Nb3Te4 in P63/m, -1% uniaxial strain along [1-100]
functional: SevenNet-0 (machine-learned potential)
V/N: 26.4 Å³/atom
expt.: unstrained Nb3Te4 (P63/m): volume 25.69 Å³/atom (diffraction)

TaV₂ Laves phase in Fd3̄m, uniaxial [001] strain of -1%
functional: MACE-MPA-0 (machine-learned potential)
strain-induced change in total energy: 1.304 meV atom⁻¹
uniaxial stress (tension positive): -2.730 GPa

Al5SbAs4 in R3m
functional: HSE06 hybrid DFT
calculated E_g (direct): 1.572 eV

Ca₂Zn₂S₃Se in P3m1
functional: DFT (PBE)
crystal density: 3.041 g/cm³
⟨d_NN⟩: 2.515 angstrom
cell parameter a: 4.170 angstrom
unit-cell edge length c: 14.00 angstrom
average nearest-neighbor distance at the 4-coordinate Ca site: 2.674 angstrom

TaWN2 in P-6m2, -0.75% biaxial strain in the (10-10) plane
functional: DFT (PBEsol)
unit-cell edge length c: 5.700 angstrom
crystal density: 15.89 g/cm³
⟨d_NN⟩: 2.183 angstrom
smallest first-neighbour distance of nitrogen: 2.176 angstrom
maximum first-shell N–neighbour separation r_max: 2.206 angstrom
strain along the (101̄0) plane normal: 0.512 %

InSe, sheet, +2.4% biaxial strain in its plane
functional: rSCAN
average electron effective mass: 0.18 mₑ

Cu₃VSeS₃ in R3m, biaxial ε_∥ = +2.25%, (0001) plane
functional: r2SCAN meta-GGA
calculated bandgap: 1.10 eV

Ta₅Ti₂Ru₇ in P4/mmm, biaxial ε_∥ = +0.75%, (001) plane
functional: DFT (PBEsol)
strain along the (001) plane normal: -1.034 %

BaSrZr₂O₆ in Fm3̄m, constrained to the BaSrTi₂O₆ lattice
functional: DFT (PBEsol)
⟨d_NN⟩: 2.131 angstrom
average nearest-neighbor distance at the 6-coordinate Zr site: 1.968 angstrom

ZrTi2N3 in I4/mmm, -4.5% uniaxial strain along [100], other dimensions held
functional: MS2
density of states within about 0.2 eV of the Fermi energy: 0.354 states/eV per atom

InAlSn₄O₂ in P6̄m2
functional: rVV10
Fermi-level density of states: 0.426 states/eV per atom

LuOCl in P4/nmm, constrained to the LaOCl lattice
functional: HSE06@PBE
calculated E_g (direct): 5.946 eV

PbMgS₂ in R3m, at p = 8 GPa
functional: HSE06@PBE
calculated E_g (direct): 2.054 eV

Ag₂CuSn in Pmm2
functional: DFT (PBEsol)
maximum first-shell Cu–neighbour separation r_max: 2.953 angstrom

wurtzite GaAs
functional: DFT-LDA
remark: doubtful
crystal density: 5.467 g/cm³
expt.: GaAs (zincblende, F-43m): density 5.32 g/cm³ (300 K)

Sc₂Ge₂S₅ in P3̄m1
functional: rVV10
V/N: 21.4 Å³/atom

Ni₂Pt₂GeSi₃ in Pm
functional: DFT (PBE)
average nearest-neighbor distance at the 10-coordinate Ni site: 2.567 angstrom

Cd₂AsI in R3̄m
functional: r2SCAN meta-GGA
density of states within about 0.2 eV of the Fermi energy: 0.206 states/eV per atom
average Fermi velocity: 5.468 10⁵ m/s

MnVN₂Br₂ in P6̄m2
functional: r2SCAN meta-GGA
net magnetization: 0.97 μ_B/atom

Mo₃NbS₈ in Pmm2
functional: PBE+D3(BJ)
density of states within about 0.4 eV of the Fermi energy: 0.240 states/eV per atom

NaAsNBr in R3m
functional: r2SCAN meta-GGA
calculated bandgap: 1.25 eV

Ru₂CoNiSi₈ in P2/m
functional: r2SCAN meta-GGA
calculated bandgap: 0.00 eV

NbVNi in Amm2
functional: DFT (PBE)
cell parameter a: 8.110 angstrom
lattice parameter b: 4.911 angstrom
unit-cell edge length c: 8.498 angstrom

Mg₃CdZn₂O₆ in Cm
functional: DFT (PBEsol)
remark: doubtful
m_h* (harmonic average over directions): 0.961 mₑ